Computed values

BaPd₂GeP [P4/nmm] by DFT (r2SCAN) -> shear modulus 18.4 GPa, E-modulus 48.3 GPa
Ca₃GdMg₄ [Im-3m] by DFT (PBE) -> crystallographic density D_x 2.57 g/cm3, decomposition energy (negative if stable) 3 meV per atom, cohesive energy (E_coh) 2.02 eV per atom, DOS at the Fermi level 0.57 per eV per atom
TlLaThS₄ [I2₁2₁2₁] by r2SCAN+rVV10 -> E_form -1.94 eV per atom
BaPb₂I₃Cl₃ [P-6] by HSE06+D3 -> atomic volume 30.1 Å^3/atom
Ti₂NbAl [I4/mmm] by DFT (r2SCAN) -> atomic volume 16.8 Å^3/atom
Cs₂CuFeO₄ [I-4] by r2SCAN+rVV10 -> crystallographic density D_x 5.29 g/cm3, decomposition energy (negative if stable) 70 meV per atom, cohesive energy (E_coh) 4.18 eV per atom, DOS at the Fermi level 0.27 per eV per atom
MnB₄ (manganese tetraboride) [Pnnm] by DFT (PBE) -> atomic volume 7.2 Å^3/atom; vs experiment: MnB4 (C2/m): volume = 7.33 Å³/atom (diffraction)
RhBe₂ [Cmcm] by DFT (r2SCAN) -> magnetization M 0.00 μB/atom